Crystal & Space group & Case & Theory & Formation energy per atom [eV atom⁻¹] & measured \\
\hline
Ag₂Si₂O₅ & Pbcm & - & r2SCAN meta-GGA & -2.00 & - \\
CuSc₂SbTe₂ & P2/m & - & r2SCAN+rVV10 & -0.98 & - \\
AgMnAsO4 & Pnma & - & r2SCAN+U+rVV10 & -1.43 & - \\
CsHf₂Zr₂N₅ & R-3m & - & r2SCAN+rVV10 & -1.73 & - \\
K₆Bi₂O & Amm2 & - & r2SCAN+rVV10 & -0.69 & - \\
Ca₃Tm₂Ge₃O₁₂ garnet & - & - & r2SCAN meta-GGA & -2.96 & - \\
In₂AsP & Pna2₁ & - & r2SCAN meta-GGA & -0.38 & - \\
Ag₁₄BiIn₇Ga₆O₂₈ & P-3 & - & r2SCANh & -1.24 & - \\
Hf₈TaTlGa₂C₆Bi₂ & R-3m & - & r2SCAN+rVV10 & -0.83 & - \\
GeI2 & Fddd & - & r2SCAN+rVV10 & -0.29 & GeI2 (P-3m1): formation enthalpy = -77.83 kJ/mol, or -0.2689 eV/atom (powder, 298 K, solution calorimetry) \\
Ta₂Se & P4/nmm & - & r2SCAN+rVV10 & -0.54 & - \\
Mn5Si3-type Zr₅Si₃ & - & - & r2SCAN meta-GGA & -0.87 & formation enthalpy = -576.1 kJ/mol (hexagonal) \\
thorium monosulfide (ThS) & Fm-3m & - & r2SCAN+rVV10 & -2.08 & formation enthalpy = -395.4 kJ/mol (298.15 K) \\
CuGe₂SiSbTe & P3m1 & - & r2SCAN+rVV10 & 0.02 & - \\
Na₂Sn₂(SO₄)₃ & I2₁3 & - & DFT (PBEsol) & -1.61 & - \\
Pb2SeS & Amm2 & - & r2SCAN+rVV10 & -0.63 & - \\
LaTiGe & P4/nmm & - & r2SCAN meta-GGA & -0.73 & - \\
Na2TeO3 & P21/c & - & r2SCAN+rVV10 & -1.67 & formation enthalpy = -1003 kJ/mol \\
LaTi3VN5 & Pmmn & no spin & r2SCAN meta-GGA & -1.66 & - \\
GaSi₃C₃N & Pm & - & r2SCAN meta-GGA & -0.40 & - \\
LiY₄ZnSi₂ & I4/mcm & - & r2SCAN meta-GGA & -0.56 & - \\
Al₃₈VN₃₉ & P31m & - & r2SCAN meta-GGA & -1.59 & - \\
Ru4Cu & P-3m1 & - & r2SCAN meta-GGA & 0.06 & - \\
Li₃PaSe₄ & P2/c & - & r2SCAN meta-GGA & -1.53 & - \\
NbMoSb3Se2S2 & P-1 & - & r2SCAN+D4 & -0.62 & - \\
Fe5CoAl6 & P2/m & - & r2SCAN meta-GGA & -0.24 & - \\
CsK₂Cu₃P₂ & R-3m & - & r2SCAN meta-GGA & -0.42 & - \\
Pd₆S & P-3m1 & - & r2SCAN meta-GGA & -0.04 & - \\
WCoNi₂ & I4/mmm & - & r2SCAN meta-GGA & 0.03 & - \\
Si2PS4 & I-4 & - & HSE06 hybrid DFT & -0.62 & - \\
Th₂TeSe & R-3m & - & r2SCAN+rVV10 & -1.46 & - \\
K₃Y₃AgMg₄GaSe₃S₉ & P3 & - & r2SCAN meta-GGA & -1.71 & - \\